DFT results

Formula	Space group	Case	Theory	Result	expt.
tetragonal niobium phosphide (NbP)	I4_1md, tetragonal	-1% biaxial strain in the (110) plane	PBE	computed E_g 0.0 eV	unstrained NbP (I41md): band gap 0 eV (a metal, no gap)
rhombohedral TiSiC2	R3m, rhombohedral	-	PBEsol	volume 12 Å^3/atom	-
TiO2	P3221	+1.6% biaxial strain in the (0001) plane, other dimensions held	LAK	E_strain 4.399 meV atom⁻¹; mean in-plane normal stress in the tension-positive convention 2.583 GPa	-
monoclinic BaPI	Cc, monoclinic	+0.8% biaxial strain in the (010) plane	PW91	E_strain 0.652 meV atom⁻¹; mean in-plane normal stress in the tension-positive convention 0.348 GPa	-